| Compound | Symmetry | Case | Method | Remark | Result | measured |
|---|---|---|---|---|---|---|
| LaCo2SnSi | I4mm | on the lattice of LaCo2SiGe | r²SCAN+rVV10 | - | mean density of states in a window of roughly ±0.2 eV centred on EF 0.515 states/eV per atom | - |
| trigonal Nb₃VSi₂C₂ | P3m1, No. 156 | using the Nb₃VGa₂C₂ cell parameters | TPSS | - | mean density of states in a window of roughly ±0.2 eV centred on EF 0.581 states/eV per atom | - |
| tetragonal Cs₂ZnH₄ | I4/mmm, No. 139 | - | DSH | - | calculated electronic band gap 3.51 eV | - |
| tetragonal PdIn₂ | I4/mcm, No. 140 | - | LDA | doubtful | mean density of states in a window of roughly ±0.2 eV centred on EF 0.368 states/eV per atom | - |
| tetragonal Sc₂S | P4/nmm, No. 129 | biaxially strained by +1.5% in the (100) plane | vdW-DF2 | - | V/N 21.9 Å3/atom | - |
| tetragonal MgCuZnCdSe₄ | I-4, No. 82 | at 6 gigapascals | PET-OMAD-S (machine-learned potential) | without LO-TO splitting | top zone-centre optical mode 329 1/cm | - |
| Ti4IrZn | P4/mmm | - | optB88-vdW | - | V/N 15.8 Å3/atom | - |
| cubic RbLuRuH₆ | F-43m, No. 216 | - | HLE16 | doubtful | hole effective mass (harmonic mean over directions) 6.834 m₀ | - |
| tetragonal Cs₂HfBrI₅ | I4mm, No. 107 | - | TASK | doubtful | hole effective mass (harmonic mean over directions) 0.980 m₀ | - |
| trigonal Ni₂In₃ | P-3m1, No. 164 | +1.6% axial strain along [11-20] at fixed cross-section | r2SCAN | - | mean density of states in a window of roughly ±0.2 eV centred on EF 0.321 states/eV per atom; energy difference ΔE with respect to the unstrained lattice 2.450 meV per atom; applied uniaxial stress (σ > 0 for tension) 2.617 GPa | - |
| tetragonal AgInSnSe₄ | I-4, No. 82 | - | HSE06 | - | ρ 5.364 g/cc; mean nearest-neighbor separation 2.577 Å; cell parameter a 5.978 Å; lattice constant c 11.39 Å; mean Se–neighbor distance (3 nearest neighbors) 2.614 Å | - |
| trigonal Na₂PtO₂ | P-3m1, No. 164 | using the Na₂NiO₂ cell parameters | r2SCAN | - | lowest zone-center optical phonon frequency (negative if imaginary) -377.7 1/cm | - |
| 1T-tin(IV) sulfide | - | strained +1.5% in shear between [1-100] and [0001] | rev-vdW-DF2 | - | lowest zone-center optical phonon frequency (negative if imaginary) 192.8 1/cm; κl,avg (300 K) 9.412 W/mK; in-plane (⊥ c) lattice thermal conductivity at room temperature 13.07 W/mK; orientation-averaged phonon thermal conductivity at room temperature for isotopically pure material 9.593 W/mK | SnS2 (P-3m1): thermal conductivity = 3.45 W/(m K) (nanostructure, 16 nm, in the basal plane, 295 K, microfabricated thermoelectric measurement platform) |
| In2Al2PSb3 | P3m1 | - | PBEsol | - | stiffness matrix element C33 106.5 GPa; stiffness matrix element C44 19.68 GPa; Poisson's ratio (Hill) 0.304; HV (empirical estimate) 3.503 GPa; vL (polycrystal) 4.143 km s⁻¹; speed of sound (shear waves, polycrystal) 2.199 km s⁻¹ | - |
| cubic Sr₂ScRuO₆ | Fm-3m, No. 225 | - | HSE06 | not the ground state | calculated electronic band gap 1.85 eV | - |
| cubic AuZn₃ | Pm-3m, No. 221 | - | HISS | - | lowest zone-center optical phonon frequency (negative if imaginary) 86.40 1/cm | - |
| tetragonal CaMnRhP₂ | I-4m2, No. 119 | - | HSE06 | - | stiffness matrix element C33 116.7 GPa; stiffness matrix element C44 85.62 GPa; Poisson's ratio (Hill) 0.175; vL (polycrystal) 6.352 km s⁻¹; speed of sound (shear waves, polycrystal) 3.988 km s⁻¹; θD^el 528.9 K | - |
| tetragonal AuFeI₄ | I-4, No. 82 | using the AgFeI₄ cell parameters | MACE-MPA-0 (machine-learned potential) | - | lowest zone-center optical phonon frequency (negative if imaginary) 10.64 1/cm | - |
| NaLaBi2O6 | R3 | - | r2SCAN | - | ε(0) 26.6 | - |
| rhombohedral In₃Al₂P₄N | R3m, No. 160 | - | PET-MAD-S 1.6 (machine-learned potential) | - | V/N 21.4 Å3/atom | - |
| monoclinic AlNb₄ | C2/m, No. 12 | - | HSE06 | - | V/N 17.5 Å3/atom | - |
| orthorhombic Hf₂ZrVN₄ | Pmm2, No. 25 | - | PET-MAD-S 1.6 (machine-learned potential) | - | ΔEf -1.71 eV per atom | - |
| Ag2ZnSiS2Se2 | Fmm2 | - | PBEsol | doubtful | ε(0) 10.7 | - |
| tetragonal tricopper silicide | P4/mmm, No. 123 | - | LDA | - | V/N 11.4 Å3/atom | - |
| AgBrCl | P21/m | - | rVV10 | - | calculated electronic band gap 0.00 eV | - |
| tetragonal Mg₃Cd₂ZnSe₆ | P-4m2, No. 115 | - | PBEsol | - | ε(0) 8.8 | - |
| RuPtP | F-43m | - | LDA | - | ΔEf -0.51 eV per atom | - |
| rhombohedral KRhSe₂ | R3m, No. 160 | - | HSE06 | - | V/N 22.9 Å3/atom | - |
| monoclinic HfTiRuPtSb₂ | Cc, No. 9 | - | HSE06 | - | calculated electronic band gap 1.55 eV | - |
| hexagonal ordered Cd₀.₅Mg₀.₅O | P6₃/mmc, No. 194 | - | PBEsol | - | ΔEf -1.23 eV per atom | - |
| rhombohedral MgSc₂GeO₆ | R3, No. 146 | - | vdW-DF-C09 | - | effective mass of electrons 0.80 m₀ | - |
| orthorhombic ZrSi₂C₃ | Pmm2, No. 25 | - | PBEsol | - | ΔEf -0.01 eV per atom | - |